Computed values

We ran PET-OMat-S+D3(BJ) (machine-learned potential) on monoclinic Rb4SnGe3Sb2Bi2 (space group Cm) and found that its volume is 35.9 Å³/atom.
We ran AM05 on rutile GeO2 (space group P42/mnm) and found that its volume is 9.5 Å³/atom. When GeO2 (P42/mnm) is measured, the volume is 9.26 Å³/atom (diffraction).
When Hf3ZrCN3 (space group P3m1) is calculated with GGA-PBEsol, the volume is 11.7 Å³/atom.
We ran PET-OMAD-S (machine-learned potential) on monoclinic Ga5P4Sb (space group Cm) and found that its volume is 21.5 Å³/atom.